Simulation summary

rSCAN run on InS, two-dimensional crystal, +1% equibiaxial in-plane strain finished: EA = 3.72 eV
DFT (r2SCAN) run on Lu3ZrP4 in Pm-3m finished: cell volume per atom = 20.2 Å^3/atom
DFT (PBEsol) run on InGaO3 in R-3, -0.5% uniaxial strain along [1-100] finished: energy relative to the unstrained structure = 0.211 meV/atom, longitudinal stress in uniaxial tension (+) or compression (−) = -1.052 GPa
EAM (force field) run on gamma-TiCu in P4/nmm finished: cell volume per atom = 14.8 Å^3/atom; vs experiment: volume = 14.22 Å³/atom (diffraction)
PBEsol+D3 run on Ba₃PbF₈ in No. 221 finished: cell volume per atom = 18.3 Å^3/atom
SevenNet-l3i5+D3(BJ) (machine-learned potential) run on ScAlO3 in R32, R3 order with 43% unlike pairs finished: energy relative to the R3c ordering = 50.47 meV/atom
DFT (PBE) run on Au4PO4I in C2/m (remark: doubtful: it includes the strain energy of another functional's geometry) finished: formation energy = 0.25 eV/atom
DFT (PBE) run on ordered Ba₀.₅Sr₀.₅Hf₀.₅Ti₀.₅O₃ in No. 129, (001) biaxial strain, ε = -1.5% (remark: doubtful) finished: average electron effective mass = 0.68 m_e
DFT (PBEsol) run on K₄Ag₂AsBi in No. 38, +3% biaxial strain in (001), no Poisson relaxation finished: lowest zone-center optical phonon frequency (negative if imaginary) = 44.82 cm^-1
PET-OMAD-S (machine-learned potential) run on Cs₄AgInH₈ in No. 65 finished: Hill shear modulus = 5.83 GPa, E_VRH = 14.92 GPa, ν (Hill average) = 0.280, polycrystalline P-wave velocity = 2.269 km s⁻¹, S-wave velocity of the polycrystalline material = 1.255 km s⁻¹, θD from elastic constants = 143.5 K
DFT (PBEsol) run on Hf₂ZrTaO₈ in No. 25 finished: cell volume per atom = 10.8 Å^3/atom
DFT (r2SCAN) run on AlCu in No. 166 finished: crystal density = 5.647 g/cc, ⟨dNN⟩ = 2.587 Å, lattice parameter a = 2.740 Å, c-axis lattice parameter = 12.28 Å, shortest Cu–X distance (X any atom) = 2.587 Å; vs experiment: AlCu (body-centered orthorhombic): density = 5.13 g/cm³
DFT (PBE) run on TiSi in No. 225 finished: mean density of states in a window of roughly ±0.2 eV centred on EF = 0.302 states/eV per atom, Fermi-surface average of vF = 3.409 10⁵ m/s, Hill shear modulus = 22.39 GPa, E_VRH = 63.09 GPa, elastic constant C11 = 256.9 GPa, elastic constant C12 = 43.96 GPa; vs experiment: TiSi (Pnma): Young's modulus = 255 GPa (polycrystal, nanoindentation at 50 mN)
DFT (LDA) run on Rh₃Co₃Al₂ in No. 187 (remark: doubtful) finished: formation energy = -0.31 eV/atom
CHGNet 0.3.0 (machine-learned potential) run on BaC₂ in No. 139, at the lattice parameters of SrC₂ finished: lowest zone-center optical phonon frequency (negative if imaginary) = 201.4 cm^-1
DFT (PBEsol) run on hexagonal Ni₂In, under 4.5 GPa finished: cell volume per atom = 13.1 Å^3/atom; vs experiment: Ni2In (P63/mmc) at ambient pressure: volume = 13.56 Å³/atom (diffraction)
DFT (PBE) run on SrRuO₃ in No. 140, (001) biaxial strain, ε = -0.8% finished: lattice parameter a = 5.517 Å, c-axis lattice parameter = 8.084 Å, crystal density = 6.389 g/cc, ⟨dNN⟩ = 2.108 Å, shortest O–neighbor distance in the first coordination shell = 1.988 Å, distance from O to its farthest first-shell neighbor = 2.021 Å; vs experiment: unstrained SrRuO3 (orthorhombic, Pnma): density = 6.484 g/cm³
DFT (PBEsol) run on BaCa₂F₆ in No. 164, P3̄m1 chemical order, 33% hetero-pairs finished: cell volume per atom = 15.3 Å^3/atom
DFT (PBEsol) run on RbZrBr3 in P63/mmc finished: lowest zone-center optical phonon frequency (negative if imaginary) = -27.05 cm^-1
MACE-MPA-0 (machine-learned potential) run on Mn2CoPdNi4 in Pmmm finished: cell volume per atom = 12.1 Å^3/atom
PBE0@PBE run on ordered In₀.₇₅Ga₀.₂₅Te₀.₅S₀.₅ in No. 156, (0001) biaxial strain, ε = -0.75% finished: calculated direct gap Eg,dir = 1.798 eV
hybrid DFT (HSE06) run on La₂Ti₂O₇ in No. 227, at the lattice parameters of La₂Zr₂O₇ finished: calculated energy gap = 4.03 eV; vs experiment: unstrained La2Ti2O7 (monoclinic perovskite, P21): band gap = 3.8 eV
SevenNet-0 (machine-learned potential) run on ordered PtGe₀.₅Si₀.₅ in No. 11, (010) biaxial strain, ε = +1.5% finished: cell volume per atom = 16.3 Å^3/atom
DFT (r2SCAN) run on ordered Sc₀.₅Al₀.₅N in No. 156 finished: cell volume per atom = 12.4 Å^3/atom
PET-OMat-S (machine-learned potential) run on NaAsSeTe in No. 156 finished: elastic constant C11 = 27.14 GPa, elastic constant C12 = 37.67 GPa, elastic constant C13 = 12.47 GPa, elastic constant C33 = 33.29 GPa, elastic constant C44 = 2.10 GPa
DFT (PBE) run on InGaAlP₃ in No. 156 finished: cell volume per atom = 22.8 Å^3/atom
GFN1-xTB (tight binding) run on ordered Ge₀.₅Si₂.₅N₄ in No. 6, [100] axis strained uniaxially by -0.8% finished: cell volume per atom = 11.5 Å^3/atom
revTPSS run on Li₂TaAsO₆ in No. 148, at the lattice parameters of Li₂TaNbO₆ finished: hole eff. mass (directional harmonic avg.) = 5.753 m_e
PBE+U run on Ba₂CrV₂O₉ in No. 4 finished: formation energy = -2.68 eV/atom
HSEsol run on HfSnZr₂O₆S₂ in No. 42 finished: calculated direct gap Eg,dir = 3.153 eV
DFT (PBE) run on NbCo₂ in No. 227, at the lattice parameters of NbRu₂ finished: mean density of states in a window of roughly ±0.2 eV centred on EF = 1.826 states/eV per atom, spin polarization around the Fermi energy = -9.72 %, largest on-site spin moment = 1.382 Bohr magnetons
revTPSS run on CuS in No. 186 finished: mean density of states in a window of roughly ±0.2 eV centred on EF = 0.803 states/eV per atom